{"compound": "BaMgTe2O7", "space_group": "Ama2", "system": "-1.5% axial strain in the [100] direction", "method": "r2SCAN meta-GGA", "lattice parameter a [angstrom]": 5.489, "b-axis lattice constant [angstrom]": 15.37, "lattice constant c [angstrom]": 7.327, "D_calc [g/cm3]": 5.681, "avg. NN distance r_NN [angstrom]": 1.985, "smallest first-neighbour distance of oxygen [angstrom]": 1.848, "observed": "BaMgTe2O7 (Ama2): a = 5.558, b = 15.215, c = 7.307 Å (296 K, diffraction, on the paper's own axes)"}
{"compound": "ordered Sc0.5Al0.5N", "space_group": "P3m1", "method": "r2SCAN meta-GGA", "cell volume per atom [A^3/atom]": 12}
{"compound": "Mg3In2O5F2", "space_group": "I4/mmm", "method": "r2SCAN meta-GGA", "directionally averaged hole effective mass (harmonic mean) [mₑ]": 0.758}
{"compound": "YSc2N3", "space_group": "P-3m1", "method": "MS2", "calculated band gap [eV]": 0.3}
{"compound": "NaNO2", "space_group": "Imm2", "method": "r2SCAN meta-GGA", "calculated smallest direct gap [eV]": 2.998, "observed": "optical gap = 3.14 eV (single crystal, 298 K, approximate, optical absorption edge)"}
{"compound": "Bi2Se3", "system": "two-dimensional crystal", "method": "DFT (PBEsol)", "remark": "without LO-TO splitting", "maximum zone-center phonon frequency (no LO-TO splitting) [cm⁻¹]": 183}
{"compound": "Ta3Nb4N7", "space_group": "C2/m", "system": "under an applied pressure of 3 GPa", "method": "DFT (PBEsol)", "electronic density of states near the Fermi level (within about 0.4 eV) [states/eV per atom]": 0.383}
{"compound": "ordered Ga0.5Al0.5", "space_group": "C2/m", "system": "+2% biaxial strain parallel to (001)", "method": "DFT-LDA", "remark": "doubtful: the k-mesh, or the interpolation on it, may be too coarse", "electronic density of states near the Fermi level (within about 0.2 eV) [states/eV per atom]": 0.375}
{"compound": "WCrSi4", "space_group": "Cmmm", "system": "-0.8% biaxial strain parallel to (001)", "method": "DFT-LDA", "remark": "doubtful", "energy relative to the unstrained structure [meV per atom]": 2.981}
{"compound": "BaMnSb2", "space_group": "I4/mmm", "method": "DFT (PBE)", "formation energy from the elements [eV atom⁻¹]": -0.6}
{"compound": "CdZn3S2Se2", "space_group": "R3m", "method": "rVV10", "remark": "doubtful: it includes the strain energy of another functional's geometry", "formation energy from the elements [eV atom⁻¹]": -0.7}
{"compound": "Janus SnSSe", "system": "+2.4% biaxial strain parallel to (0001)", "method": "PBE+D3(BJ)", "remark": "without LO-TO splitting", "maximum zone-center phonon frequency (no LO-TO splitting) [cm⁻¹]": 289}